Calculated properties

With PET-MAD-S 1.6 (machine-learned potential), we obtain for Zn2SnGeO6 in R3 an average volume per atom of 10.6 Å^3/atom. Calculations on Hg4ZnSe5 in R3m (+1% biaxial strain in the (0001) plane) with PBEsol yield an average volume per atom of 28.0 Å^3/atom. With LDA, we obtain for Sn5C3Ge2 in R3m an average volume per atom of 20.1 Å^3/atom. Calculations on Hg5S4Se in R3m with Stillinger-Weber (force field) yield an average volume per atom of 25.7 Å^3/atom. Calculations on Heusler LiPd2Ge in Fm-3m with r2SCAN yield an average volume per atom of 13.7 Å^3/atom. With PBEsol, we obtain for Ni2ZnGe in Fm-3m an average volume per atom of 11.7 Å^3/atom. With PBE, we obtain for orthorhombic BaTiO3 (pressurized to 9 GPa) an average volume per atom of 12.6 Å^3/atom. Experimentally, BaTiO3 (Amm2) at ambient pressure has a volume of 12.87 Å³/atom (diffraction). With MACE-MPA-0 (machine-learned potential), we obtain for Ti3GeO8 in P2 an average volume per atom of 10.3 Å^3/atom. With r2SCAN+D3(BJ), we obtain for WC-type MoN an average volume per atom of 10.0 Å^3/atom. Measurements on MoN (P63mc) find a volume of 10.01 Å³/atom (diffraction). With PBE, we obtain for Si5C3Ge2 in R3m (+1% isotropic strain within the (0001) plane) an average volume per atom of 14.1 Å^3/atom. With AM05, we obtain for AuBr in I41/amd (pressurized to 2 GPa) an average volume per atom of 26.4 Å^3/atom. As measured, AuBr (I41/amd) at ambient pressure has a volume of 27.85 Å³/atom (diffraction). With CHGNet 0.3.0 (machine-learned potential), we obtain for Ba4Bi3 in I-43d (+1.5% isotropic strain within the (111) plane) an average volume per atom of 45.6 Å^3/atom. As measured, unstrained Ba4Bi3 (I-43d) has a volume of 41.94 Å³/atom (diffraction). With PET-OMat-S (machine-learned potential), we obtain for RuV3O8 in Cmmm (under uniaxial strain of -1.5% in the [001] direction) (remark: doubtful: it relaxed to a cell whose proportions differ from the given one's by over 8%) an average volume per atom of 10.4 Å^3/atom. Calculations on HfWO5 in Pm (+2% biaxial strain in the (001) plane) with PBE yield an average volume per atom of 14.5 Å^3/atom. Calculations on BaSrZr2O6 in Fm-3m with PBEsol yield an average volume per atom of 14.4 Å^3/atom. Calculations on TlGaBi2 in P4/mmm with PBEsol yield an average volume per atom of 27.7 Å^3/atom.